Simulation summary

- W4Mo in R-3m: PBEsol mean atomic volume 15.6 A^3/atom
- ZrNb2N3 in P-3m1, at 2 GPa: PBEsol mean atomic volume 10.8 A^3/atom
- FeSi-type RuSi in P2_13, no. 198: TPSS calculated band gap 0.25 eV [measured: band gap 0.31 eV (activated resistivity)]
- In in Pm-3m, no. 221: r2SCAN mean atomic volume 28.3 A^3/atom [measured: In (I4/mmm): volume 26.02 Å³/atom (diffraction)]
- VNi2Pb in Fm-3m, no. 225: PET-OMat-S (machine-learned potential) lowest optical-branch frequency at the BZ center (negative for an imaginary mode) 105.8 cm^-1
- Li3SbO4 in P-43m: PBE (remark: doubtful) hole effective mass (harmonic mean over directions) 5.299 mₑ
- Pb3Zr2Se7 in I4/mmm: PBE (remark: doubtful: it includes the strain energy of another functional's geometry) enthalpy of formation -0.69 eV/atom
- delta-NbN: PBEsol (remark: without LO-TO splitting) highest Γ-point phonon frequency 388 cm^-1
- B2Al2P3As in Amm2, no. 38: PBE hole effective mass (harmonic mean over directions) 0.291 mₑ
- Hf2ZrTiO8 in Pmm2: PET-OMAD-S (machine-learned potential) mean atomic volume 13.3 A^3/atom
- ScAl5N6 in R3, no. 146: GLLB-SC calculated Eg^dir 6.406 eV
- PtOS in P4/nmm, no. 129: optB88-vdW mean atomic volume 13.1 A^3/atom
- HgTe in F-43m, no. 216: PBEsol enthalpy of formation -0.12 eV/atom [measured: formation enthalpy -33.9 kJ/mol (298 K)]
- Ru3ZrN4 in C2/m, no. 12: TPSS density of states within about 0.2 eV of the Fermi energy 0.522 states/eV per atom
- Ga3AlP4 in P3m1, no. 156, +1% strain applied along the [0001] axis: rSCAN calculated band gap 1.72 eV
- Tl3AsS3 in R3m, no. 160: PBEsol (remark: doubtful) total (electronic + ionic) dielectric constant 25.9
- PbZrO3 in Amm2, no. 38, (001)-plane biaxial strain: +1%: LDA hole effective mass (harmonic mean over directions) 0.553 mₑ, energy difference ΔE with respect to the unstrained lattice 2.405 meV/atom, average in-plane stress (σxx + σyy)/2 (tensile > 0) 2.708 GPa
- cubic Ba2BiTaO6: PBEsol calculated band gap 2.53 eV [measured: Ba2BiTaO6 (R-3): band gap 3.2 eV (film, 40 nm, optical absorption)]
- Ga3Al5N8 in P3m1, no. 156, P3m1-ordered, unlike-pair fraction 38%: PBEsol enthalpy of formation -1.18 eV/atom
- MgGeN2 in P3m1, no. 156: PBEsol C33 281.2 GPa, C44 55.05 GPa
- AuI in P4_2/ncm, no. 138: HSE06 calculated band gap 1.86 eV
- ScTi6V in P-6m2: PET-OMAD-S (machine-learned potential) shear modulus (VRH average) 46.99 GPa, polycrystalline Young's modulus (Hill) 122.6 GPa, C11 170.0 GPa, C12 72.92 GPa, C13 65.74 GPa, C33 191.9 GPa
- CrTaN2 in P4/mmm, no. 123, without spin polarization: LDA mean atomic volume 9.3 A^3/atom
- AlB3N3As in Imm2: GFN1-xTB (tight binding) (remark: doubtful: it relaxed to a cell whose proportions differ from the given one's by over 8%; without LO-TO splitting) highest Γ-point phonon frequency 1164 cm^-1
- Ca2TiTaO6 in P4/mmm, no. 123: SevenNet-0 (machine-learned potential) lowest optical-branch frequency at the BZ center (negative for an imaginary mode) -76.29 cm^-1
- Ge2HfSnO6 in P4/mmm, no. 123: r2SCAN electron band mass 0.31 mₑ
- YScGaN3 in Cm: PBE calculated Eg^dir 0.924 eV
- CdMnSe2 in P3m1: PBE+U largest local spin magnetic moment μ_spin 4.460 μ_B
- cubic NaAsF6 in Fm-3m, on the lattice of NaPF6: PBE calculated Eg^dir 5.309 eV
- Al4AsSb3 in R3m, no. 160: PBE hole effective mass (harmonic mean over directions) 0.170 mₑ, shear modulus (VRH average) 31.53 GPa, polycrystalline Young's modulus (Hill) 78.77 GPa, C11 98.72 GPa, C12 30.99 GPa
- Ba5Bi3 in P6_3/mcm, no. 193, -1% strain applied along the [1-100] axis: PBEsol mean lateral strain ε_lat 0.311 %
- orthorhombic NaOH: HSE06 calculated band gap 4.52 eV